DFT results

| compound | symmetry | system | expt. | method | remark | result |
|---|---|---|---|---|---|---|
| stannite-type Cu2HgGeS4 | - | - | volume = 19.84 Å³/atom (diffraction) | PET-MAD-S 1.6 (machine-learned potential) | - | V/N 19.9 Å³ per atom |
| orthorhombic PtAuPb2 | Pmma, no. 51 | - | - | MS2 | doubtful: it includes the strain energy of another functional's geometry | heat of formation -0.10 eV atom⁻¹ |
| triclinic C16H4F6P2Se2 | P-1, no. 2 | at 6 GPa | - | DFT-LDA | - | calculated bandgap 0.82 eV |
| Mo4HfSiN2 | P-6m2 | - | - | PBEsol+DMFT | - | largest long-lived d-shell local moment in the paramagnetic state 0.187 μ_B; max. instantaneous d moment 1.779 μ_B; quasi-particle mass in units of the bare band mass 1.124 |
| tetragonal zircon bismuth vanadium tetraoxide | - | +0.75% uniaxial strain along [001] | unstrained BiVO4 (I41/amd): a = 7.3, c = 6.457 Å (powder); unstrained BiVO4 (dreyerite, I41/amd): density = 6.25 g/cm³ (X-ray) | HSE | - | length of lattice vector a 7.291 Å; unit cell dimension c 6.468 Å; ρ_calc 6.257 g/cm³; average nearest-neighbor distance ⟨d_NN⟩ 1.820 Å; min. V–1NN distance 1.706 Å; distance from V to its farthest first-shell neighbor 1.706 Å |
| trigonal Rb3ClBr2 | P-3m1, no. 164 | - | - | HSE | - | calculated bandgap 5.48 eV |
| hexagonal Bi2Si3S9 | P6_3/m, no. 176 | - | - | rev-vdW-DF2 | - | CBM effective mass 0.99 m_0 |
| tetragonal ordered SrRhGe0.5Si0.5 | P4mm, no. 99 | -1% biaxial strain in the (001) plane | - | r²SCAN | - | density of electronic states g(E) within roughly 0.2 eV on either side of the Fermi level 0.483 states/eV per atom; average of the two in-plane principal stresses (tension taken as positive) -1.430 GPa |
| monoclinic ordered Mg0.5Cd0.5Te | Cm, no. 8 | Cm order with 54% unlike pairs | - | HSE | - | relative energy E_rel (reference: Pmc21 ordering) 0.023 meV atom⁻¹ |
| WNb2O6 | C2 | on the lattice of WTi2O6 | - | GGA-PBEsol | - | density of electronic states g(E) within roughly 0.2 eV on either side of the Fermi level 0.655 states/eV per atom |
| CaB4O7 | Cmcm | - | - | r²SCAN | - | calculated bandgap 7.35 eV |
| monoclinic Zr2Ta2NbFe | C2/m, no. 12 | - | - | SCAN | doubtful: the average over energy may be far from the value at the Fermi level itself, and can even change the other way | density of electronic states g(E) within roughly 0.2 eV on either side of the Fermi level 0.833 states/eV per atom |
| CoCu5Al4 | P3m1 | - | - | SevenNet-l3i5 (machine-learned potential) | - | frequency of the lowest Γ-point optical mode (negative values denote imaginary frequencies) 37.01 cm^-1 |
| monoclinic Cd6SSe2Te3 | Pm, no. 6 | - | - | GGA-PBEsol | - | heat of formation -0.46 eV atom⁻¹ |
| orthorhombic Pb2ZnTe3 | Immm, no. 71 | - | - | AM05 | - | density of electronic states g(E) within roughly 0.2 eV on either side of the Fermi level 0.118 states/eV per atom |
| tetragonal NaBaAgGeS4 | I-4, no. 82 | on the lattice of NaBaAgSnS4 | - | SCAN+rVV10 | - | reciprocal of the direction-averaged inverse hole effective mass 1.231 m_0 |
| trigonal NaGeBiTe3 | P3m1, no. 156 | - | - | PET-OMat-S (machine-learned potential) | - | V/N 31.7 Å³ per atom |
| trigonal Co3FeNi2 | P3m1, no. 156 | - | - | r²SCAN | - | density of electronic states g(E) within roughly 0.2 eV on either side of the Fermi level 0.843 states/eV per atom; spin polarisation near the Fermi level -68.91 %; maximum spin magnetic moment on a single atom 2.700 μ_B |
| CsCl-type strontium monotelluride | - | at 1 GPa | SrTe (Fm-3m) at ambient pressure: refractive index = 2.408 (at 589 nm) | r²SCAN | - | absorption edge at α = 10 μm⁻¹ 2.238 eV; reflectance (589 nm) 28.58 %; refractive index at a wavelength of 589 nm 3.265; k (589 nm) 0.308; refractive index at a wavelength of 193 nm 1.722; k (193 nm) 1.902 |
| hexagonal ordered BaCuP0.5As0.5 | P-6m2, no. 187 | +3% biaxial strain in the (10-10) plane | - | WC+SOC | - | density of electronic states g(E) within roughly 0.2 eV on either side of the Fermi level 0.183 states/eV per atom |
| Cd2ZnSe2Te | P3m1 | - | - | MACE-MPA-0 (machine-learned potential) | - | frequency of the lowest Γ-point optical mode (negative values denote imaginary frequencies) 32.41 cm^-1 |
| monoclinic Na2CdGeSe3Te | Cm, no. 8 | - | - | r²SCAN | - | calculated lowest direct band-gap energy E_dir 1.222 eV |
| rhombohedral Ga5Al2As5Sb2 | R3m, no. 160 | +1.5% uniaxial strain along [0001] | - | PET-OMAD-S+D3(BJ) (machine-learned potential) | - | strain energy E_s 1.874 meV atom⁻¹; stress along the uniaxial loading direction (positive for tension) 1.677 GPa |
| cubic BaPtPb | P2_13, no. 198 | - | - | GGA-PBEsol | - | V/N 31.2 Å³ per atom |